DFT results

According to GGA-PBE, Au₄Al₅In₃ in P4̄2m has a density of states within about 0.4 eV of the Fermi level of 0.321 states/eV per atom. At the GW (G0W0 from PBE) level, Sr2H3NO6 in P-62m shows a calculated band gap of 6.38 eV. According to GGA-PBEsol, Li₈HfO₆ in R3̄ has a static permittivity of 12.7. Experiment gives unstrained InP (F-43m) a volume of 25.41 Å³/atom (diffraction). At the GGA-PBE level, indium phosphide (ε_biax = +1% in the (001) plane) shows a volume of 26.7 Å³ per atom. According to GGA-PBEsol, Mg₄Sb₂Se in P4/mmm (at the lattice parameters of Mg₄As₂Se) has a density of states within about 0.2 eV of the Fermi level of 0.352 states/eV per atom. According to GGA-PBE, Sr6SnPbO2 in P4/mmm (P4/mmm order with 67% unlike pairs) has a volume of 27.9 Å³ per atom. At the r²SCAN level, CrTaTe4 in P2/m (+2% uniaxial strain along [010]) shows a net moment of 0.47 μB per atom. At the GGA-PBEsol level, SiGe in I4̄m2 (ε_[110] = +1%, uniaxial) shows a lowest optical phonon at the zone centre (negative if imaginary) of 78.28 cm⁻¹. According to PET-OMAD-S+D3(BJ) (machine-learned potential), BiSbSeTe₂ in C2/m (C2/m-ordered, unlike-pair fraction 56%) has an energy of formation of -0.24 eV per atom. At the GGA-PBE level, aluminum tantalate in Pbcn (ε_[010] = +2%, uniaxial) (remark: doubtful) shows a hole mass (harmonic mean over directions) of 1.458 m_e. According to GW (G0W0 from PBE), ZnHgS2 in P-4m2 (+1.5% uniaxial strain along [100]) has a calculated band gap of 1.12 eV. Experimentally, unstrained Ge2Sb2Te5 (hexagonal, P-3m1) has an optical gap of 0.5 eV. According to HSE06, GST in Cm (ε_[001] = +1.2%, uniaxial) (remark: doubtful: the gap is so narrow that the bands may be crossed or inverted) has a calculated band gap of 0.04 eV. According to PET-OMat-S (machine-learned potential), WReSe₄ in P6̄m2 (remark: doubtful: it includes the strain energy of another functional's geometry) has an energy of formation of -0.32 eV per atom. At the PET-OMat-S+D3(BJ) (machine-learned potential) level, lithium indium telluride in R3m (ε_biax = +2% in the (0001) plane) shows a volume of 32.4 Å³ per atom. At the MS2 level, a sheet of Hf2SSe3 shows an ionization potential of 5.76 eV. At the SevenNet-0 (machine-learned potential) level, LaYIn₂O₆ in P4/mmm shows an energy of formation of -2.09 eV per atom. Experimentally, unstrained PbI2 (P-3m1) has a band gap of 2.55 eV (a direct gap, at about 4 K, from the exciton series). According to r2SCAN+rVV10, 2H-lead iodide (ε_biax = +3% in the (0001) plane) has a calculated band gap of 2.46 eV. According to LDA, SnCdO2 in P4mm (on the lattice of SnZnO2) has a calculated smallest direct gap of 0.910 eV. At the GGA-PBE level, Ge3SSeTe in Cm shows a volume of 25.0 Å³ per atom. According to GGA-PBE, MoWO6 in Amm2 (-0.8% biaxial strain in the (001) plane) has a volume of 14.3 Å³ per atom. According to r²SCAN, InAlPSb in Pmm2 has a volume of 27.2 Å³ per atom. In the lab, unstrained Ta2O5 (orthorhombic) shows a density of 8 g/cm³. At the GGA-PBEsol level, Ta2O5 in Cmmm (-1.2% biaxial strain in the (010) plane) shows a lattice constant a of 3.799 Å, a lattice constant b of 13.12 Å, a lattice constant c of 3.819 Å, a density of 7.710 g/cm³, a mean distance to the nearest neighbour of 1.926 Å and a shortest distance from O to its first shell of neighbours of 1.905 Å. Measurements on HfSiO4 (phase not stated) find an electronic permittivity of 3.8. At the GGA-PBE level, hafnium silicate in F4̄3m shows a lowest optical phonon at the zone centre (negative if imaginary) of 52.19 cm⁻¹, a mean electronic relative permittivity of 2.233, a long-wavelength refractive index (mean over directions) of 1.494 and a birefringence (extraordinary less ordinary index) of 0.000. According to GGA-PBEsol, Cu₂GaAlO₄ in P3̄m1 (ε_[112̄0] = +0.5%, uniaxial) has a lattice constant a of 2.913 Å, a lattice constant c of 11.36 Å, a density of 5.708 g/cm³, a mean distance to the nearest neighbour of 1.874 Å, a shortest distance from O to its first shell of neighbours of 1.848 Å and a longest distance from O to its first shell of neighbours of 1.978 Å.